K3RuO4 in P-1 was studied in r2SCAN meta-GGA, where its V/N equals 16.9 Å³ per atom. RbCd2Zn2Sb3 in P63/mmc was studied in r2SCAN meta-GGA, where its ion-clamped dielectric constant (r²SCAN) equals 13.28. YGaAl in Pnma was studied in r2SCAN meta-GGA, where its density equals 5.02 g/cm3, its signed distance to the hull of all other phases (positive above) equals 28 meV/atom, its atomization energy per atom equals 4.17 eV per atom and its total DOS at the Fermi energy equals 0.56 per eV per atom. Within r²SCAN+rVV10, orthorhombic HgAuSI in Pccm, No. 49 is found to have a density of 7.05 g/cm3 and an atomization energy per atom of 2.42 eV per atom. tetragonal CsCd₄Bi₃ in P4/mmm, No. 123 was studied in r²SCAN+rVV10, where its calculated band gap equals 0.00 eV. Within HSE06 hybrid DFT, BeAlBO4 in Pc is found to have a V/N of 8.6 Å³ per atom. Within r²SCAN+rVV10, orthorhombic Na₄CuO₄ in Cmcm, No. 63 is found to have a maximum on-site magnetic moment of 1.07 Bohr magnetons, a saturation magnetisation μ_0M_s of 0.00 T and an energetic preference for ferromagnetism over the lowest-lying alternative ordering of -19 meV per magnetic atom. monoclinic FeMoF₆ in P2/c, No. 13 was studied in r²SCAN+U, where its ΔHf equals -2.71 eV per atom. Ca3HgTl in P42/mnm was studied in r2SCAN meta-GGA, where its density equals 5.62 g/cm3, its signed distance to the hull of all other phases (positive above) equals 33 meV/atom, its atomization energy per atom equals 2.23 eV per atom and its total DOS at the Fermi energy equals 0.75 per eV per atom. Within r²SCAN+rVV10, tetragonal MnTl₂SnPo₄ in I4̄2m, No. 121 is found to have a total magnetic moment per atom of 0.00 μ_B/atom. Within r2SCAN meta-GGA, triclinic Sc₂Hf₅O₁₃ in P1, No. 1 is found to have a total magnetic moment per atom of 0.00 μ_B/atom. Within r²SCAN+U+rVV10, orthorhombic CrO(OH) in Pnma, No. 62 is found to have a V/N of 8.1 Å³ per atom. When CrO(OH) (Pmn21) is measured, the volume is 7.82 Å³/atom (diffraction).